DFT results

| formula | space group | method | formation energy per atom [eV atom⁻¹] | experiment |
|---|---|---|---|---|
| scandium oxyhydroxide | R3̄m | vdW-DF-cx | -2.65 | ScO(OH) (orthorhombic): formation enthalpy -2.8328 eV/atom (298 K) |
| In₂(NH₂)S₂Cl | Pmmn | HSE06+D3 | -0.65 | - |
| MgSb₆ | P3̄1m | r2SCAN+rVV10 | 0.07 | - |
| ordered Ga₀.₂₅Al₀.₇₅N | Cm | r2SCAN+rVV10 | -1.43 | - |
| Cu3Au-type Ni₃Pt | - | r²SCAN | -0.09 | - |
| Li₅V₁₂O₃₀ | C2/m | r²SCAN | -2.56 | - |
| CaAl₃SiN₅ | P2₁ | r²SCAN | -1.49 | - |
| Mg₈Ni₇RuRh₈In₈ | I4̄m2 | r²SCAN | -0.39 | - |
| Rh₂TiGa | P4/mmm | GGA-PBEsol | -0.80 | - |
| calcium pyroarsenate | Fd3̄m | r²SCAN | -2.08 | - |
| HfTiW₂C₄ | P3̄m1 | r²SCAN | -0.59 | - |
| phosphorus oxynitride | I2₁2₁2₁ | r²SCAN | -1.28 | PON (alloy, I-42d): formation enthalpy -371.7 kJ/mol (298 K, high-temperature solution calorimetry in sodium molybdate melt) |